1. tetragonal Mg3CaSiN4 (space group I4_1/a, No. 88): HSE06 calculated Eg (direct) 3.91 eV
2. Sr2Nb2O7 (space group Cmc21), window: 120 160: r2SCAN phonon frequency ω of the strongest Raman-active mode with 120 < ω < 160 cm⁻¹ 129 1/cm, Raman efficiency of the most intense line between 120 and 160 cm⁻¹ 57.4 10⁻⁹ per cm and steradian, combined scattering efficiency of all Raman peaks from 120 to 160 cm⁻¹ (longitudinal optical phonons omitted) 164.7 10⁻⁹ per cm and steradian, peak area of the strongest Raman mode in the 120–160 cm⁻¹ region normalized to the area of the entire spectrum 2 %, highest Γ-point phonon frequency without LO–TO splitting 859 1/cm [measured: highest zone-centre phonon 864.9 cm⁻¹ (300 K, Raman scattering)]